Q: What does optPBE-vdW give for Cu6NiZn (P4/mmm, No. 123) (biaxially strained by -1.5% in the (001) plane)?
A: The cell volume per atom is 12.1 Å3/atom.

Q: What does SevenNet-0 (machine-learned potential) give for Ir6NbTa (P-6m2, No. 187)?
A: The cell volume per atom is 15.2 Å3/atom.

Q: What does HSE06 give for F6PdSr (R-3, No. 148)?
A: The cell volume per atom is 16.7 Å3/atom.

Task: estimate the GGA-PBEsol result for As3Ga2In3Sb2 (I-4m2, No. 119) (ε_[100] = -1.6%, uniaxial).
Answer: cell volume per atom 28.2 Å3/atom

Q: What does HSE06 give for Cu2Ga4VZr (P4mm, No. 99) (ε_[100] = +3%, uniaxial)?
A: The cell volume per atom is 15.5 Å3/atom.

Task: estimate the GGA-PBEsol result for Ni2Si2TiW (P21/m, No. 11) (under 10 GPa).
Answer: cell volume per atom 12.1 Å3/atom

Task: estimate the PET-OMAD-S+D3(BJ) (machine-learned potential) result for BF15O3Te3 (P63/m, No. 176).
Answer: cell volume per atom 15.3 Å3/atom
In the lab, it shows a volume of 15.40 Å³/atom (diffraction).

Task: estimate the GFN1-xTB (tight binding) result for As5Ga6P (C2, No. 5).
Answer: cell volume per atom 23.7 Å3/atom

Q: What does MACE-MPA-0 (machine-learned potential) give for FePtTiZn (F-43m, No. 216)?
A: The cell volume per atom is 13.9 Å3/atom.

Q: What does HSE06 give for CdMg4Pd3 (R-3m, No. 166)?
A: The cell volume per atom is 17.0 Å3/atom.

Task: estimate the r²SCAN result for AsNa6PS8 (Pm, No. 6) (ε_[001] = +2%, uniaxial).
Answer: cell volume per atom 26.3 Å3/atom

Task: estimate the r²SCAN result for Ca3Cd2AsP3 (Cm).
Answer: cell volume per atom 22.8 Å3/atom